| Crystal | Symmetry | System | Method | Remark | Result | expt. |
|---|---|---|---|---|---|---|
| KS3Sn | P-1 | -1.5% isotropic strain within the (001) plane | GGA-PBEsol | - | volume 27 Å³ per atom | - |
| C2F6O6Se2Zn | R-3 | - | r²SCAN+D3(BJ) | - | CBM effective mass 0.96 m_e | - |
| HMo2 | C2/m | - | GGA-PBEsol | - | formation energy from the elements 0.1 eV atom⁻¹ | - |
| SnSb2Te4 | R-3m | -1.5% uniaxial strain along [1-100] | rVV10 | - | E_strain 1.176 meV atom⁻¹; uniaxial stress σ (positive in tension) -0.730 GPa | - |
| Al2Co6Hf3In | Immm | - | mBEEF | doubtful: it includes the strain energy of another functional's geometry | formation energy referenced to the Fm-3m phases of HfCo2Al and HfCo2In 4.654 meV atom⁻¹ | - |
| CrPd4 | I4/m | - | MACE-MPA-0 (machine-learned potential) | not the ground state | bulk modulus 150 GPa | - |
| BCuRh2Sc | P4/mmm | - | GGA-PBEsol | - | wavenumber of the lowest-lying optical phonon at the Brillouin zone centre (negative if imaginary) 55.41 1/cm | - |
| C54 niobium disilicide | - | - | HSE06 hybrid DFT | - | wavenumber of the lowest-lying optical phonon at the Brillouin zone centre (negative if imaginary) 204.2 1/cm | - |
| S4Se2V2Zr | P-3m1 | -2.25% isotropic strain within the (0001) plane | r²SCAN+rVV10 | - | magnetic moment 0.2 Bohr magnetons per atom | - |
| MgAu2SiTe4 | I-42m | - | HSE06 hybrid DFT | - | volume 31 Å³ per atom | - |
| Al3As3In2P2 | R3m | 4.5 GPa | PBEsol+SOC | - | calculated band-gap energy 1.2 eV | - |
| Mo6Ta2TiZr | Amm2 | -1% isotropic strain within the (001) plane | EAM (force field) | - | E_strain 3.981 meV atom⁻¹; mean in-plane stress (negative in compression) -3.913 GPa | - |
| HfMo2Se5Te | Cm | - | rVV10 | - | bulk modulus 39 GPa | - |
| HgSb2 | P-3m1 | - | r2SCAN meta-GGA | - | volume 30 Å³ per atom | - |
| face-centered tetragonal indium metal | - | - | MN15-L | - | near-Fermi-level density of states (DOS, window half-width ≈ 0.2 eV) 0.430 states/eV per atom; average vF 15.68 10⁵ m/s | - |
| TiGe2 | P6222 | - | HSE06 hybrid DFT | without LO-TO splitting | ω_max(Γ) 283 1/cm | - |
| Mg5Sc3 | I4/mmm | - | PET-OMAD-S (machine-learned potential) | - | volume 22 Å³ per atom | - |
| TaMoW6 | Cmmm | - | HSE06 hybrid DFT | doubtful: it includes the strain energy of another functional's geometry | formation energy from the elements -0.1 eV atom⁻¹ | - |
| Ga5MgO8 | F-43m | - | MACE-MPA-0 (machine-learned potential) | - | formation energy from the elements -2.1 eV atom⁻¹ | - |
| Cu3Ni2 | C2/m | lattice fixed to that of Mo3Ni2 | r2SCAN meta-GGA | - | near-Fermi-level density of states (DOS, window half-width ≈ 0.2 eV) 0.996 states/eV per atom | - |
| Ruddlesden–Popper O7Sr3Ti2 | I4/mmm | -0.8% isotropic strain within the (001) plane | r²SCAN+D3(BJ)-ATM | - | wavenumber of the lowest-lying optical phonon at the Brillouin zone centre (negative if imaginary) 94.18 1/cm; one-third of the trace of the high-frequency dielectric tensor 4.916; directionally averaged long-wavelength refractive index 2.217; signed birefringence (nε − nω) -0.053 | unstrained O7Sr3Ti2 (I4/mmm): electronic permittivity = 4.7 (powder, infrared reflectivity fit) |
| As2HfPtSr | I-4m2 | - | vdW-DF-cx | - | formation energy from the elements -1.0 eV atom⁻¹ | - |
| Mn3Mo | Immm | -2.4% (001) biaxial strain, out-of-plane dimension fixed | GGA-PBEsol | - | near-Fermi-level density of states (DOS, window half-width ≈ 0.2 eV) 1.457 states/eV per atom; average vF 2.458 10⁵ m/s; degree of spin polarisation around EF 43.34 %; maximum local spin moment 1.333 μB; E_strain 25.83 meV atom⁻¹; mean in-plane stress (negative in compression) -15.03 GPa | - |
| AsB4N2P | P3m1 | applied [11-20]–[0001] shear of +0.75% | GGA-PBEsol | - | wavenumber of the lowest-lying optical phonon at the Brillouin zone centre (negative if imaginary) 127.0 1/cm | - |